Computed values

ordered Sc$_{0.5}$Al$_{0.5}$N in R$\bar{3}$m, No. 166 by GGA-PBEsol -> computed direct gap E$_{g}$,dir 2.517 eV
PdAuSn in I4/mmm, No. 139, with the lattice vectors of CuAuSn by GGA-PBE -> density of states within about 0.2 eV of the Fermi energy 0.452 states/eV per atom
beta1-Ni$_{3}$Si, -2.4% strain along [110], no Poisson relaxation by PET-OMat-S (machine-learned potential) -> E$_{strain}$ 7.598 meV/atom, uniaxial stress (tension positive) -9.497 GPa
rock-salt NaCl in Fm$\bar{3}$m, No. 225 by LDA -> computed direct gap E$_{g}$,dir 5.163 eV [experiment: band gap = 8.5 eV (NaCl type)]
TaSiC$_{2}$ in R3m, No. 160 by PET-OMat-S (machine-learned potential) -> lowest zone-center optical phonon frequency (negative if imaginary) 143.6 cm-1
Na$_{4}$BrF$_{3}$ in Pm$\bar{3}$m, No. 221 by GGA-PBEsol (remark: doubtful: the cell and its end members may not have kept one structure) -> enthalpy of mixing ΔH$_{mix}$ from the Fm$\bar{3}$m end members NaF and NaBr 201.5 meV/atom
TaO in Pm-3m by GGA-PBEsol -> V/N 12.3 A^3/atom [experiment: TaO (Fm-3m): volume = 10.50 Å³/atom (diffraction)]
Pb$_{2}$MgWO$_{6}$ in Fm$\bar{3}$m, No. 225, with the lattice vectors of Ba$_{2}$MgWO$_{6}$ by vdW-DF2 -> computed electronic band gap 2.24 eV